At the PET-MAD-S 1.6 (machine-learned potential) level, F1 H4 N1 (P6₃mc) shows a modulus of rigidity (Hill average) of 5.19 GPa, a modulus of elasticity (Hill average) of 14.77 GPa, a c11 of 41.02 GPa, a c12 of 30.59 GPa, a c13 of 26.81 GPa and a c33 of 38.82 GPa.

At the PBE+D3(BJ) level, Br1 Cd1 In1 S2 (C2/m) (remark: doubtful: it includes the strain energy of another functional's geometry) shows a formation energy from the elements of -0.76 eV atom⁻¹.

According to MS2, Ti2CS2 (I4/mmm) (remark: doubtful) has a N(E) within ~0.2 eV of E_F of 0.158 states/eV per atom.

At the BLYP level, δ3-molybdenum mononitride (+2% biaxial strain in the (0001) plane) (remark: doubtful: the average over energy may be far from the value at the Fermi level itself, and can even change the other way) shows a N(E) within ~0.4 eV of E_F of 0.394 states/eV per atom.

According to PBE+D3, As (Im-3m) has a B_0 of 84 GPa. In experiments on As (R-3m), the bulk modulus is 63.1 GPa (298 K).

At the WC level, a nanosheet of Hf1 Pt1 S4 (+1% biaxial strain in its plane) shows a theoretical E_g (direct) of 1.124 eV.

According to MACE-MPA-0 (machine-learned potential), Sr2ZrHfO6 (P4mm) has a B_0 of 142 GPa.

According to PBEsol, O6 Pb1 Sr1 Ti2 (Pmm2) (+4.5% shear strain between [001] and [100]) has a static dielectric constant of 102.5. In experiments on unstrained O6 Pb1 Sr1 Ti2 (alloy, P4mm), the static permittivity is 813 (298 K, dielectric measurement at 100 Hz).

At the MACE-MPA-0 (machine-learned potential) level, Ag3In2Sn (P4/mmm) (remark: without LO-TO splitting) shows a highest-frequency Γ mode without LO–TO splitting of 103 cm-1.

According to PBEsol+D3, B2 Ba1 S4 (Cc) (-1.2% biaxial strain in the (100) plane) has a direction-averaged hole mass m_h (harmonic mean) of 1.205 m₀, an energy difference ΔE with respect to the unstrained lattice of 1.584 meV/atom and an average of the two in-plane principal stresses (tension taken as positive) of -1.092 GPa.

At the PET-OMat-S (machine-learned potential) level, Al1 In1 Sb2 (P3m1) shows a cell volume per atom of 33.3 Å³/atom.

According to PET-OMat-S (machine-learned potential), Cd3 Mg1 Se7 Zn3 (R3m) (remark: without LO-TO splitting) has a highest-frequency Γ mode without LO–TO splitting of 301 cm-1.

At the HSE06@PBE level, I1 Li1 O6 Pb2 (Fm3̄m) (+1.5% biaxial strain in the (111) plane) shows a theoretical E_gap of 3.91 eV.

According to MACE-MPA-0 (machine-learned potential), Nb2TiVO8 (Pmmm) (remark: without LO-TO splitting) has a highest-frequency Γ mode without LO–TO splitting of 651 cm-1.

According to PBEsol, Bi1 Rb3 (Fm3̄m) (at 2 GPa) has a m_e* of 0.09 m₀.

According to MS2, Ge1 Ni3 Pd1 Si3 (Pm) (-2.25% biaxial strain in the (100) plane) has a N(E) within ~0.2 eV of E_F of 0.263 states/eV per atom.